crystal; space group; system; expt.; functional; remark; result
zinc-blende AlP; -; -; Vickers hardness 9.4 GPa (zincblende), Debye temperature 687 K (300 K); PBE+D3(BJ); -; "ν (Hill average) 0.275; calculated Vickers hardness (empirical relation) 7.094 GPa; isotropic aggregate VP 7.990 km s⁻¹; isotropic aggregate VS 4.453 km s⁻¹; Debye temperature ΘD from the average sound velocity 541.0 K"
cubic AlInO₃; Pm-3m; -; -; PBEsol; -; "ν (Hill average) 0.301; isotropic aggregate VP 7.049 km s⁻¹; isotropic aggregate VS 3.759 km s⁻¹; Debye temperature ΘD from the average sound velocity 581.4 K"
diamond-cubic Ge; -; -; Poisson's ratio 0.28, microindentation hardness 800 kgf/mm² (single crystal), longitudinal speed of sound 5.18 km/s (293 K), transverse speed of sound 3.1 km/s (293 K), Debye temperature 374 K (pure); LDA; -; "ν (Hill average) 0.198; calculated Vickers hardness (empirical relation) 8.308 GPa; isotropic aggregate VP 5.144 km s⁻¹; isotropic aggregate VS 3.157 km s⁻¹; Debye temperature ΘD from the average sound velocity 371.1 K"
cubic BAs; F-43m; -; Poisson's ratio 0.22 (cubic), microindentation hardness 19 GPa (sphalerite, approximate value), Debye temperature 800 K (zincblende); LDA; -; "ν (Hill average) 0.153; calculated Vickers hardness (empirical relation) 20.21 GPa; isotropic aggregate VP 7.817 km s⁻¹; isotropic aggregate VS 5.002 km s⁻¹; Debye temperature ΘD from the average sound velocity 690.5 K"
cubic GeMg₂; -; on the lattice of Mg2Si; unstrained GeMg2 (Fm-3m): Debye temperature 488 K; r2SCAN; -; "ν (Hill average) 0.164; isotropic aggregate VP 6.335 km s⁻¹; isotropic aggregate VS 4.017 km s⁻¹; Debye temperature ΘD from the average sound velocity 475.1 K"
NaCl-type OSr; -; -; Poisson's ratio 0.21, longitudinal speed of sound 5.674 km/s (300 K, Hill average of single-crystal elastic constants), transverse speed of sound 3.43 km/s (rock salt, single crystal, 300 K, Hill average from single-crystal constants, ultrasonic pulse), Debye temperature 438.1 K (rock salt, 298 K, from elastic constants, Hill average of single-crystal elastic constants, ultrasonic pulse); PBE; -; "ν (Hill average) 0.224; isotropic aggregate VP 6.014 km s⁻¹; isotropic aggregate VS 3.585 km s⁻¹; Debye temperature ΘD from the average sound velocity 455.5 K"
beta-Br₂Sr; Fm-3m; -; -; r2SCAN; -; "ν (Hill average) 0.342; isotropic aggregate VP 3.386 km s⁻¹; isotropic aggregate VS 1.658 km s⁻¹; Debye temperature ΘD from the average sound velocity 171.4 K"
Si-I; -; -; Poisson's ratio 0.28 (cubic), microindentation hardness 1150 kgf/mm², longitudinal speed of sound 9050 m/s (average value), transverse speed of sound 5.84 km/s, Debye temperature 640 K (diamond, 300 K); PBEsol; -; "ν (Hill average) 0.231; calculated Vickers hardness (empirical relation) 9.299 GPa; isotropic aggregate VP 8.695 km s⁻¹; isotropic aggregate VS 5.144 km s⁻¹; Debye temperature ΘD from the average sound velocity 624.6 K"
cubic BiLiMg; F-43m; -; -; PBE; -; "ν (Hill average) 0.283; isotropic aggregate VP 3.166 km s⁻¹; isotropic aggregate VS 1.740 km s⁻¹; Debye temperature ΘD from the average sound velocity 199.9 K"
cubic BaCaHf₂O₆; Fm-3m; -; -; PBEsol+U; -; "ν (Hill average) 0.253; isotropic aggregate VP 6.398 km s⁻¹; isotropic aggregate VS 3.681 km s⁻¹; Debye temperature ΘD from the average sound velocity 505.4 K"
rock-salt AsSc; -; -; -; r2SCAN; -; "ν (Hill average) 0.229; isotropic aggregate VP 5.991 km s⁻¹; isotropic aggregate VS 3.553 km s⁻¹; Debye temperature ΘD from the average sound velocity 427.4 K"
TiPdSn; F-43m; on the lattice of HfPdSn; -; optB88-vdW; -; "ν (Hill average) 0.302; isotropic aggregate VP 4.325 km s⁻¹; isotropic aggregate VS 2.304 km s⁻¹; Debye temperature ΘD from the average sound velocity 274.7 K"
cubic Ca₂MgO₆Te; Fm-3m; -; -; r2SCAN; -; "ν (Hill average) 0.233; isotropic aggregate VP 7.587 km s⁻¹; isotropic aggregate VS 4.474 km s⁻¹; Debye temperature ΘD from the average sound velocity 648.4 K"
CsCl-type LiAg; Pm-3m; -; -; r2SCAN; -; ν (Hill average) 0.363
cubic AsGa; -; -; Poisson's ratio 0.24, Vickers hardness 6.8 GPa (load 0.5 N, 295 K), longitudinal speed of sound 5.15 km/s (acoustic velocity for backward Brillouin scattering), transverse speed of sound 3.35 km/s (300 K), Debye temperature 345 K (zincblende, 0 K, from elastic constants); r2SCAN; -; "ν (Hill average) 0.231; calculated Vickers hardness (empirical relation) 7.194 GPa; isotropic aggregate VP 5.077 km s⁻¹; isotropic aggregate VS 3.005 km s⁻¹; Debye temperature ΘD from the average sound velocity 349.7 K"
cubic CaO₃Ti; Pm-3m; -; "CaO3Ti (Pnma): Debye temperature 750 K; CaO3Ti (perovskite, Pnma): Poisson's ratio 0.25, longitudinal speed of sound 8.84 km/s (isotropic aggregate), transverse speed of sound 5.07 km/s (isotropic aggregate value)"; PBEsol; -; "ν (Hill average) 0.255; isotropic aggregate VP 9.210 km s⁻¹; isotropic aggregate VS 5.281 km s⁻¹; Debye temperature ΘD from the average sound velocity 776.8 K"
GaAlO3; Pm-3m; -; -; r2SCAN; -; "ν (Hill average) 0.324; isotropic aggregate VP 7.595 km s⁻¹; isotropic aggregate VS 3.875 km s⁻¹; Debye temperature ΘD from the average sound velocity 610.2 K"
MgO; Fm-3m; -; Poisson's ratio 0.185 (rock salt, 300 K, Hill average of single-crystal constants, ultrasonic pulse), longitudinal speed of sound 9.32 km/s (293 K), transverse speed of sound 6.041 km/s (periclase, 298 K, isotropic average from single crystal, ultrasonic interferometry), Debye temperature 946 K (limit as T approaches 0 K); PBE+SOC; -; "ν (Hill average) 0.188; isotropic aggregate VP 9.455 km s⁻¹; isotropic aggregate VS 5.860 km s⁻¹; Debye temperature ΘD from the average sound velocity 906.1 K"
cubic CO₄Si; F-43m; -; -; PBEsol; -; "ν (Hill average) 0.330; isotropic aggregate VP 11.38 km s⁻¹; isotropic aggregate VS 5.735 km s⁻¹; Debye temperature ΘD from the average sound velocity 806.5 K"
zinc-blende CdS; -; -; "CdS (P63mc): Poisson's ratio 0.38, longitudinal speed of sound 4.5 km/s (300 K); CdS (hexagonal, point group 6mm, P63mc): transverse speed of sound 1800 m/s (single crystal, shear mode); CdS (wurtzite, P63mc): Debye temperature 219 K (0 K)"; r2SCAN+rVV10; -; "ν (Hill average) 0.384; isotropic aggregate VP 4.207 km s⁻¹; isotropic aggregate VS 1.824 km s⁻¹; Debye temperature ΘD from the average sound velocity 209.4 K"
tetragonal Te₅Tl₂; I4/m; -; -; PBEsol; doubtful; "ν (Hill average) 0.271; isotropic aggregate VS 1.173 km s⁻¹; Debye temperature ΘD from the average sound velocity 120.5 K"
RbAgF3; Pm-3m; started as Pm-3m; -; r2SCAN; -; "ν (Hill average) 0.358; isotropic aggregate VP 4.396 km s⁻¹; isotropic aggregate VS 2.068 km s⁻¹; Debye temperature ΘD from the average sound velocity 272.4 K"
cubic CSi₇; P-43m; -; -; PBEsol; -; "ν (Hill average) 0.238; calculated Vickers hardness (empirical relation) 10.58 GPa; isotropic aggregate VP 8.991 km s⁻¹; isotropic aggregate VS 5.274 km s⁻¹; Debye temperature ΘD from the average sound velocity 674.5 K"
cubic Br₆Cs₂Sn; Fm-3m; -; -; LDA; -; "ν (Hill average) 0.280; isotropic aggregate VP 2.544 km s⁻¹; isotropic aggregate VS 1.406 km s⁻¹; Debye temperature ΘD from the average sound velocity 146.3 K"
rock-salt PbSe; -; -; Poisson's ratio 0.28, longitudinal speed of sound 3200 m/s, or 3.2 km/s (300 K, ultrasonic pulse-echo), transverse speed of sound 1760 m/s (NaCl type), Debye temperature 138 K (200 K, calorimetric); PBEsol; -; "ν (Hill average) 0.263; isotropic aggregate VP 3.361 km s⁻¹; isotropic aggregate VS 1.906 km s⁻¹; Debye temperature ΘD from the average sound velocity 207.0 K"
cubic O₃SrZr; Pm-3m; -; O3SrZr (Pnma): Poisson's ratio 0.25; r2SCAN; -; "ν (Hill average) 0.254; isotropic aggregate VP 7.513 km s⁻¹; isotropic aggregate VS 4.312 km s⁻¹; Debye temperature ΘD from the average sound velocity 587.5 K"
cubic Br₃HgRb; Pm-3m; -; -; LDA; -; "ν (Hill average) 0.351; isotropic aggregate VP 2.994 km s⁻¹; isotropic aggregate VS 1.435 km s⁻¹; Debye temperature ΘD from the average sound velocity 150.8 K"
NaCl-type AgI; -; -; "AgI (phase not stated): longitudinal speed of sound 2.29 km/s (298 K), transverse speed of sound 0.88 km/s (298 K), Debye temperature 134 K; AgI (β, P63mc): Poisson's ratio 0.4"; PBEsol+D3(BJ); -; "ν (Hill average) 0.366; isotropic aggregate VP 3.191 km s⁻¹; isotropic aggregate VS 1.466 km s⁻¹; Debye temperature ΘD from the average sound velocity 167.0 K"
cubic CdCl₃Rb; Pm-3m; -; -; PW91; -; "ν (Hill average) 0.311; isotropic aggregate VP 3.756 km s⁻¹; isotropic aggregate VS 1.966 km s⁻¹; Debye temperature ΘD from the average sound velocity 212.1 K"
zinc-blende CHf; -; -; CHf (Fm-3m): Poisson's ratio 0.18 (298 K); PBEsol; -; ν (Hill average) 0.438
cubic Co₂Th; Fd-3m; -; -; r2SCAN; -; "ν (Hill average) 0.388; isotropic aggregate VP 4.035 km s⁻¹; isotropic aggregate VS 1.726 km s⁻¹; Debye temperature ΘD from the average sound velocity 233.6 K"
Sr2HfGeO6; Fm-3m; -; -; PBE; -; "ν (Hill average) 0.249; isotropic aggregate VP 6.709 km s⁻¹; isotropic aggregate VS 3.877 km s⁻¹; Debye temperature ΘD from the average sound velocity 548.6 K"